| Formula | Space group | System | expt. | Functional | Remark | Result |
|---|---|---|---|---|---|---|
| GaCrO3 | R32, #155 | ε_biax = +2.25% in the (0001) plane | - | DFT-PBEsol | - | electron effective mass 3.05 m_e |
| HfSi6C7 | R3m, #160 | - | - | SevenNet-0+D3(BJ) (machine-learned potential) | - | volume 11.0 Å³/atom |
| V2Pr2O7 | Fd-3m, #227 | - | - | PET-OMat-S (machine-learned potential) | without LO-TO splitting | highest zone-center phonon 692 cm-1 |
| chalcopyrite copper gallium diselenide | - | -1% uniaxial strain parallel to [001] | unstrained CuGaSe2 (I-42d): highest zone-centre phonon 257 cm⁻¹ (polarised infrared reflectivity) | PET-OMAD-S+D3(BJ) (machine-learned potential) | without LO-TO splitting | highest zone-center phonon 254 cm-1 |